At the r2SCAN+rVV10 level, La$_2$BaO$_4$ in R$\bar{3}$m shows an E$_{form}$ of -3.48 eV per atom.
As measured, MoF3 (R-3c) has a volume of 14.10 Å³/atom (diffraction). According to HSE06, MoF$_3$ in R$\bar{3}$c has a volume per atom of 15.7 A^3/atom.